{"formula": "MnSi2", "sg": "#181", "xc": "HSE06", "theoretical bandgap [eV]": 0.0}
{"formula": "gamma-GeTe", "case": "+2% biaxial strain in the (001) plane", "measured": "unstrained GeTe (Fm-3m): volume = 26.81 Å³/atom (diffraction)", "xc": "rVV10", "average volume per atom [Å3/atom]": 30}
{"formula": "Fe2CrCSn", "sg": "#123", "xc": "r2SCAN", "near-Fermi-level density of states (DOS, window half-width ≈ 0.2 eV) [states/eV per atom]": 0.645, "spin polarization P close to the Fermi level [%]": -23.87, "maximum site-projected spin moment [μB]": 2.217}
{"formula": "InGa3N3As", "sg": "#8", "xc": "PBEsol", "formation energy [eV per atom]": -0.1}
{"formula": "CrFe4Pd", "sg": "F-43m", "xc": "PBEsol+DMFT", "theoretical bandgap [eV]": 0.0}
{"formula": "Ti4Zn", "sg": "#139", "case": "+1.2% biaxial strain in the (100) plane", "xc": "r2SCAN", "remark": "without LO-TO splitting", "highest optical phonon frequency at Γ [cm^-1]": 241}
{"formula": "LiCd2AlSe4", "sg": "I-4", "xc": "r²SCAN+D4", "⟨ε_∞⟩": 5.421, "directionally averaged long-wavelength refractive index": 2.328, "birefringence Δn (n_e − n_o)": -0.035}
{"formula": "delafossite AgAlO2", "sg": "#166", "xc": "PBEsol", "static dielectric constant ε_0": 11}